Calculated properties

When Zr3Nb3Au2 in R32, #155 is calculated with r²SCAN, the calculated band gap is 0.0 eV.
When Ir6Zn5Ge in Cmmm, #65 is calculated with HSEsol, the calculated band gap is 0.0 eV.
When SrMgAg(100) in Pnma, #62 (film 7.7 angstroms in thickness) is calculated with HSEsol, the calculated band gap is 0.0 eV.
We ran PBEsol on LiAgCu16 in C2/m, #12 and found that its calculated band gap is 0.0 eV.
When CuGaGe(110) in F-43m, #216 (film 8.2 angstroms in thickness) is calculated with HSE06, the calculated band gap is 0.0 eV.
We ran HSE06 on Ca2Ag6Zn in P-3m1 and found that its calculated band gap is 0.0 eV.
When the (110) surface of LaScPd2 in P4/mmm (7.2 Å film) is calculated with HSE06, the calculated band gap is 0.0 eV.
When Ti5In4 in I4/mmm is calculated with HSE06, the calculated band gap is 0.0 eV.
When YNi4GaAl2(11-20) in R-3m, #166 (film 10.0 angstroms in thickness) is calculated with r²SCAN, the calculated band gap is 0.0 eV.
When Li9Sb2As in Immm, #71 is calculated with DD-RSH-CAM, the calculated band gap is 1.4 eV.
We ran HSE06 on an ultrathin sheet of ZrSnS4 in Pmn2_1, #31 (2L) and found that its calculated band gap is 1.2 eV.
We ran RS-DDH on Ba4Sr2N3H3 in C2/m, #12 and found that its calculated band gap is 2.8 eV.
We ran r²SCAN on Zr3NbN3(010) in Cmcm, #63 (film 9.0 angstroms in thickness) and found that its calculated band gap is 0.0 eV.
When Ga(010) in Cmcm, #63 (film 12.0 angstroms in thickness) is calculated with WC, the calculated band gap is 0.0 eV. In experiments on bulk Ga (phase not stated), the band gap is 0 eV (a metal, no gap).
We ran r2SCAN+D3(BJ) on W2MoSe3STe2 in Cm, #8 and found that its calculated band gap is 0.9 eV.
When a (11-20) thin film of FrLuSe2 (ca. 8 Å thick, in the ordered crystal's own setting, outermost Fr sites occupied by Rb) is calculated with HSEsol, the calculated band gap is 2.8 eV.
We ran HSE06 on Mg2Rh in Cmcm, #63 and found that its calculated band gap is 0.0 eV.
When Sc4Rh2CoPd(10-10) in R-3m, #166 (film 3.9 angstroms in thickness) is calculated with HISS, the calculated band gap is 0.0 eV.
We ran PBEsol on CaLa2BSn in C2/m, #12 and found that its calculated band gap is 0.0 eV.
We ran HISS on Mg3Se2Te(010) in Cc, #9 (film 13.0 angstroms in thickness) and found that its calculated band gap is 3.8 eV.
When B2 LaIn is calculated with HISS, the calculated band gap is 0.0 eV.
We ran SG4 on Rb2AgBiCl6(100) in I4/m, #87 (film 11.0 angstroms in thickness) and found that its calculated band gap is 2.0 eV.
We ran HSE06 on PdAuCuSn2(11-20) in P3m1, #156 (film 6.6 angstroms in thickness) and found that its calculated band gap is 0.0 eV.
We ran HSE06 on MgCu2Se2(10-11) in R-3m, #166 (film 10.0 angstroms in thickness) and found that its calculated band gap is 1.4 eV.
When Y3ScAg2 in P4/mmm, #123 is calculated with HSE03, the calculated band gap is 0.0 eV.
When KBr in R3m, #160 is calculated with HSE06, the calculated band gap is 5.4 eV. As measured, KBr (phase not stated) has a band gap of 7.4 eV (from Wannier series limit, n=1 and 2 lines, optical exciton series).
We ran HSEsol on the (11-20) surface of SrLaIr2Ga2 in P-3m1 (8.6 Å film) and found that its calculated band gap is 0.0 eV.
We ran PBEsol on PdAl4Si(11-20) in R-3m, #166 (film 6.3 angstroms in thickness) and found that its calculated band gap is 0.0 eV.
When Co4PdPt3 in Cm, #8 is calculated with PBEsol+DMFT, the calculated band gap is 0.0 eV.
When a (11-20) film of BaAuGa2 (about 9 Å thick (on the ordered crystal's own axes), with In for the outermost Ga) is calculated with r²SCAN, the calculated band gap is 0.0 eV.
We ran r2SCAN+SOC on PdCu in R-3m, #166 and found that its calculated band gap is 0.0 eV. In experiments on PdCu (Pm-3m), the band gap is 0 eV (metallic, no gap).
When HC2N3 in Cmc21 is calculated with r²SCAN, the calculated band gap is 5.0 eV.